formula & space group & system & method & remark & mean atomic volume [Å^3/atom] & observed \\
\hline
Cu3VS3Te & R3m, no. 160 & - & DFT (PBEsol) & - & 20.1 & - \\
Ga2In4P5As & P3m1, no. 156 & - & GFN1-xTB (tight binding) & - & 25.0 & - \\
Zn2AgGaSe4 & Amm2, no. 38 & - & DFT (PBEsol) & - & 23.8 & - \\
Zr2FeIn & P4/mmm & - & DFT (PBEsol) & - & 18.6 & - \\
Hf2Ti3CN4 & I4mm, no. 107 & (110) biaxial strain, ε = -2% & DFT (PBEsol) & - & 10.1 & - \\
HfNb2In & P4/mmm & - & r2SCAN meta-GGA & - & 19.5 & - \\
Al2B5N4As3 & Imm2, no. 44 & - & rev-vdW-DF2 & - & 11.9 & - \\
CrFCl2 & Immm & +1% biaxial strain in the (001) plane & rev-vdW-DF2 & - & 18.9 & - \\
Zr2WSi2 & P4/mbm & +0.8% biaxial strain in the (001) plane & DFT (PBEsol) & - & 16.8 & - \\
BaCuTiH6 & F-43m, no. 216 & - & PET-OMat-S (machine-learned potential) & - & 12.7 & - \\
ordered LuInSe0.5S2.5 & Cm, no. 8 & - & HSE06+D3 & - & 25.4 & - \\
Sn2TiS4Se2 & C2/m, no. 12 & - & rVV10 & - & 23.5 & - \\
AuSbAs & P213 & - & PET-OMAD-S (machine-learned potential) & - & 22.3 & - \\
Sc4As2PSe & P4/mmm, no. 123 & - & MS-PBEl & - & 20.4 & - \\
Cr2FeGa & F-43m, no. 216 & - & mBEEF & doubtful & 12.6 & - \\
Ca3Mg2Li2P4 & P-3m1, no. 164 & - & DFT (PBEsol) & - & 19.8 & - \\
MgLaCu2Sb2 & P-3m1, no. 164 & - & WC & - & 21.3 & - \\
rock-salt zirconium mononitride & Fm-3m, no. 225 & - & PET-OMat-S (machine-learned potential) & - & 12.1 & volume = 11.99 Å³/atom (diffraction) \\
BaCuZn3 & Pm-3m, no. 221 & - & MACE-MPA-0 (machine-learned potential) & - & 23.0 & - \\
CoCuAuNi2 & P4mm & - & r2SCAN meta-GGA & - & 12.2 & - \\
Pt2CuAl4 & R-3m, no. 166 & - & SevenNet-0 (machine-learned potential) & - & 15.4 & - \\
Ru4NiGe5 & C2/m, no. 12 & - & HSE06 hybrid DFT & - & 13.4 & - \\
ordered HfVSi0.5Ge0.5 & Cmcm, no. 63 & - & r2SCAN meta-GGA & - & 16.1 & - \\
Mg2SiO4 & P-3m1 & - & PET-OMAD-S (machine-learned potential) & - & 10.5 & Mg2SiO4 (Pnma): volume = 10.33 Å³/atom (298 K, diffraction) \\
Co2Ni & Pnma, no. 62 & - & DFT (PBEsol) & - & 10.4 & - \\
Pd3Au2Ga2 & C2/m, no. 12 & ε_[001] = -3%, uniaxial & PET-OMAD-S (machine-learned potential) & doubtful: the cells may differ in a second way, such as a distortion that only some of them made, so their differences needn't come from the stated change & 15.5 & - \\
Cs3Ag3P2 & R-3m, no. 166 & - & r2SCAN meta-GGA & - & 31.9 & - \\
C14H14N4O6 & P-1 & at 4.5 GPa & rVV10 & - & 7.7 & C14H14N4O6 (P-1) at ambient pressure: volume = 9.58 Å³/atom (150 K, diffraction) \\
Sc3CP & Cmcm, no. 63 & - & HSE12 & - & 16.5 & - \\
Ag8Ni & I4/mmm & +1.5% biaxial strain in the (001) plane & DFT (PBEsol) & - & 16.1 & - \\
PdAg2Se & Cmcm, no. 63 & (001) biaxial strain, ε = -0.75% & r2SCAN meta-GGA & - & 18.5 & - \\
InGa2Al3As6 & P3m1, no. 156 & ε_[11-20] = -1.6%, uniaxial & DFT (PBEsol) & - & 23.6 & - \\